[G₀W₀@r2SCAN] Ba6SbB3S12 (P21/c), lattice parameters and atomic positions from r2SCAN+rVV10: calculated band gap = 3.96 eV
[HSE06 hybrid DFT] rock-salt YN, structure relaxed at the r²SCAN level: calculated band gap = 1.09 eV [observed: band gap = 1.5 eV]
[DFT (PBEsol)] KPb2Cl5 (P21/c) (remark: it relaxed far from the starting structure): calculated band gap = 3.54 eV [observed: band gap = 4.79 eV (monoclinic)]
[r2SCAN+rVV10, corrected for spin-orbit coupling] cesium bismuth selenide CsBi3Se5 (Pnma): calculated band gap = 0.70 eV
[BLYP] Al2Be3Si6O18 beryl: calculated band gap = 5.36 eV [observed: band gap = 8.9 eV (single crystal, 300 K, estimate from VUV reflection and luminescence excitation spectra)]
[HSE06 hybrid DFT] zircon VErO4 (remark: 4f levels left out): calculated band gap = 4.58 eV
[G₀W₀@HSE06] BiSeI (Pnma), lattice parameters and atomic positions from r2SCAN+rVV10: calculated band gap = 2.45 eV [observed: optical gap = 1.3 eV (light polarised E parallel to c)]
[HLE17] lead chromium oxide PbCrO4 (P21/c), structure relaxed at the r²SCAN level: calculated band gap = 1.96 eV [observed: band gap = 2.3 eV (monazite, monoclinic P21/n, optical absorption)]
[r2SCANh] sodium indium selenide NaInSe2 (R-3m): calculated band gap = 2.02 eV
[B3LYP] KTaO3 (Pm-3m): calculated band gap = 3.87 eV [observed: band gap = 3.5 eV (powder, diffuse reflectance)]
[HSE06 hybrid DFT] Cu4KAsS4 (P21): calculated band gap = 2.47 eV
[B3LYP] B1 RbBr, lattice parameters and atomic positions from r2SCAN+rVV10: calculated band gap = 5.83 eV [observed: band gap = 7.4 eV (rocksalt)]
[r2SCAN meta-GGA] Na3AlF6 (P21/c): calculated band gap = 8.05 eV
[r2SCAN0] cadmium chloride CdCl2 (R-3m): calculated band gap = 6.18 eV [observed: band gap = 6.4 eV (single crystal, near-normal-incidence reflectance)]
[HSE06, corrected for spin-orbit coupling] NiWO4 (P2/c): calculated band gap = 4.05 eV [observed: band gap = 3.0 eV (monoclinic wolframite, powder, 300 K, optical absorption)]
[HSE06 hybrid DFT] RbFeMo2O8 (P-3m1): calculated band gap = 3.92 eV